Simulation summary

Cu3 Sb1 Se4 [I-42m] / r²SCAN / volume 23 Å³/atom [experiment: volume 22.59 Å³/atom (diffraction)]
ordered KBaAs0.5P0.5 [P-4m2] / GGA-PBEsol / volume 37 Å³/atom
AgSc2AsSe2 [I-4m2] / GGA-PBEsol / elastic constant C13 52.26 GPa / elastic constant C33 54.90 GPa / elastic constant C44 7.24 GPa / Poisson's ratio (Hill average) 0.444 / longitudinal speed of sound in a polycrystal 3.812 km/s / transverse speed of sound in a polycrystal 1.211 km/s
Ba1 Co1 N1 Pd1 Sr1 [Imma] / GGA-PBEsol / bulk modulus 73 GPa